Simulation summary

r²SCAN run on hexagonal Zr3Ti3Ge2As (No. 189), (0001) plane strained biaxially by +1% (remark: without LO-TO splitting) finished: top zone-centre optical mode = 307 1/cm
PET-OMat-S (machine-learned potential) run on orthorhombic CoPtSi2 (No. 26) (remark: without LO-TO splitting) finished: top zone-centre optical mode = 408 1/cm
r²SCAN run on monoclinic CuGaSeTe (No. 9) (remark: without LO-TO splitting) finished: top zone-centre optical mode = 233 1/cm
HISS run on cubic SrAg5 (No. 216), at 0.5 GPa (remark: without LO-TO splitting) finished: top zone-centre optical mode = 206 1/cm
r²SCAN run on rhombohedral CaIn2SnO6 (No. 146) (remark: without LO-TO splitting) finished: top zone-centre optical mode = 617 1/cm
HSE run on tetragonal V4GaGe (No. 123), (001) plane strained biaxially by +2% (remark: without LO-TO splitting) finished: top zone-centre optical mode = 348 1/cm
SevenNet-l3i5 (machine-learned potential) run on cubic Ti3AlC (No. 221), ε_[110] = +2.25%, uniaxial (remark: without LO-TO splitting) finished: top zone-centre optical mode = 604 1/cm
LDA run on MgNbNi2 (P4/mmm) (remark: without LO-TO splitting) finished: top zone-centre optical mode = 304 1/cm
HSE run on double perovskite LiLa2NbO6 (remark: without LO-TO splitting) finished: top zone-centre optical mode = 733 1/cm
PET-OMat-S (machine-learned potential) run on Ta4GeSn3 (Cm) (remark: without LO-TO splitting) finished: top zone-centre optical mode = 211 1/cm
GGA-PBEsol run on tetragonal AlB2As3 (No. 119) (remark: without LO-TO splitting) finished: top zone-centre optical mode = 648 1/cm
r²SCAN run on ScAlN2 (P3m1), -0.8% biaxial strain in the (0001) plane (remark: without LO-TO splitting) finished: top zone-centre optical mode = 781 1/cm
GGA-PBEsol run on orthorhombic TiVIr2O8 (No. 71) (remark: without LO-TO splitting) finished: top zone-centre optical mode = 743 1/cm
GGA-PBEsol run on TiNH (F-43m), +1.5% shear strain between [001] and [110] (remark: without LO-TO splitting) finished: top zone-centre optical mode = 1187 1/cm
GGA-PBEsol run on rhombohedral MgPb3Se3Te (No. 160), at the lattice parameters of CdPb3Se3Te (remark: without LO-TO splitting) finished: top zone-centre optical mode = 275 1/cm
r²SCAN run on orthorhombic Ba4Li3AgAs4 (No. 44) (remark: without LO-TO splitting) finished: top zone-centre optical mode = 355 1/cm
GGA-PBEsol run on trigonal Cd3Se2Te (No. 156), +3% (0001) biaxial strain, out-of-plane dimension fixed (remark: without LO-TO splitting) finished: top zone-centre optical mode = 177 1/cm
EAM (force field) run on cubic TiTaMo2 (No. 216) (remark: without LO-TO splitting) finished: top zone-centre optical mode = 264 1/cm
HSE run on KCoO2 (P4/nmm), -1% biaxial strain in the (001) plane (remark: not the ground state; without LO-TO splitting) finished: top zone-centre optical mode = 809 1/cm
PET-MAD-S 1.6 (machine-learned potential) run on cubic Hf3N4 (I-43d), -3% uniaxial strain along [110] (remark: without LO-TO splitting) finished: top zone-centre optical mode = 683 1/cm
rVV10 run on monoclinic TlSrFCl2 (No. 11), at the lattice parameters of TlCdFCl2 (remark: without LO-TO splitting) finished: top zone-centre optical mode = 380 1/cm
GGA-PBEsol run on Co4P4SeS3 (R3), +2.4% biaxial strain in the (10-10) plane, other dimensions held (remark: without LO-TO splitting) finished: top zone-centre optical mode = 440 1/cm
GGA-PBEsol run on chalcopyrite ZnGeP2, +1% (110) biaxial strain, out-of-plane dimension fixed (remark: without LO-TO splitting) finished: top zone-centre optical mode = 376 1/cm; vs experiment: unstrained ZnGeP2 (I-42d): highest zone-centre phonon = 399 cm⁻¹ (optical phonon spectroscopy)
GGA-PBEsol run on Tl2SnPbS3 (Cm) (remark: without LO-TO splitting) finished: top zone-centre optical mode = 250 1/cm